Calculated properties

Within DFT-r2SCAN, ordered Mg0.8Zn0.2S0.6Se0.4 (space group R3m) ((0001)-plane biaxial strain: +1%) is found to have an energy relative to the unstrained cell of 1.611 meV/atom and a mean in-plane stress, positive in tension of 1.091 GPa.
FeCo2Pd (space group P4mm) was studied in vdW-DF-cx, where its computed band gap equals 0.00 eV.
LaAu2Ga2 (space group I4/mmm) was studied in DFT-PBEsol, where its formation energy equals -0.69 eV per atom.
Within MS-PBEl, GaBNAs (space group P-6m2) (under 0.5 GPa pressure) is found to have a computed smallest direct gap of 0.366 eV.
RbTlHgS2 (space group P2/c) was studied in DFT-PBEsol, where its formation energy equals -0.53 eV per atom.
K4SeSO6 (space group P3m1) ((0001)-plane biaxial strain: -1%) was studied in DFT-PBEsol, where its lowest optical phonon at the zone centre (negative if imaginary) equals -72.96 cm⁻¹, its mean electronic relative permittivity equals 2.607, its long-wavelength refractive index (mean over directions) equals 1.615 and its birefringence (extraordinary less ordinary index) equals -0.045.
Within PET-OMat-S (machine-learned potential), In4Al2PSb5 (space group P3m1) (-3% biaxial strain in the (0001) plane) is found to have an energy relative to the unstrained cell of 16.73 meV/atom and a mean in-plane stress, positive in tension of -2.800 GPa.
PbCl4 (space group I-42m) was studied in SevenNet-l3i5+D3(BJ) (machine-learned potential), where its lowest optical phonon at the zone centre (negative if imaginary) equals 59.24 cm⁻¹.
Within HSE03, Ga2BP3 (space group P3m1) (on the lattice of Ga2BAs3) is found to have a computed smallest direct gap of 1.167 eV.
NbMo2CrO6 (space group R3) was studied in DFT-PBEsol (remark: doubtful), where its net magnetic moment equals 0.06 μB per atom.
Within DFT-HSE06, GeO2 (space group Pna21) is found to have a computed smallest direct gap of 5.793 eV. In the lab, GeO2 (rutile, P42/mnm) shows an optical gap of 5.35 eV (direct-allowed transition).
ordered Sr0.8Ba0.2S (space group I4/mmm) was studied in DFT (LDA), where its computed smallest direct gap equals 1.980 eV.
Sc6GaN7 (space group I4/mmm) was studied in DFT-PBEsol (remark: without LO-TO splitting), where its highest zone-center phonon frequency equals 690 cm⁻¹.
Within DFT-PBEsol, MgNa2SnTe4 (space group I-4) (on the lattice of MgAg2SnTe4) is found to have a mean distance to the nearest neighbour of 2.728 Å and a mean distance from the Na site to its 4 nearest neighbours of 2.847 Å.
Within DFT-PBEsol, cubic AlAs ((111)-plane biaxial strain: +0.5%) is found to have an energy relative to the unstrained cell of 0.541 meV/atom and a mean in-plane stress, positive in tension of 0.779 GPa.
Within SevenNet-0 (machine-learned potential), GaMoO4F (space group P4/nmm) is found to have a bulk modulus of 53 GPa.
monoclinic wolframite-type CuWO4 ((010)-plane biaxial strain: +2%) was studied in vdW-DF-cx (remark: not the ground state; doubtful: the run may have ended in a false, metastable or unconverged electronic or spin state), where its density of states within about 0.4 eV of the Fermi level equals 0.416 states/eV per atom and its largest spin moment on one atom equals 0.000 μB. Measurements on unstrained CuWO4 (triclinic cuproscheelite, P-1) find an ordered moment of 0.67 μB (for Cu).
Mg5O2Te3 (space group I-4m2) was studied in DFT-HSE06, where its volume equals 22.4 Å³ per atom.
Within DFT-HSE06, NbMoCu6 (space group P4/mmm) is found to have a volume of 13.0 Å³ per atom.
Within BEEF-vdW, BiInO2S (space group P4mm) is found to have a formation energy of -1.18 eV per atom.
Within DFT-r2SCAN, CoNiAgIr (space group Pmm2) (+1% [010] uniaxial strain) is found to have a lattice constant a of 2.696 Å, a lattice constant b of 4.258 Å, a lattice constant c of 4.787 Å, a density of 12.62 g/cm³, a mean distance to the nearest neighbour of 2.554 Å and a shortest distance from Ni to its first shell of neighbours of 2.472 Å.
Within DFT (LDA), K2InScS4 (space group P-3m1) is found to have a computed band gap of 1.81 eV.
Within CHGNet 0.3.0 (machine-learned potential), Fe2Si (space group P-3m1) (+1.5% shear strain between [0001] and [11-20]) (remark: without LO-TO splitting) is found to have a highest zone-center phonon frequency of 267 cm⁻¹.
Within DFT-PBEsol, CaLa3Al8 (space group P3m1) is found to have a bulk modulus of 67 GPa.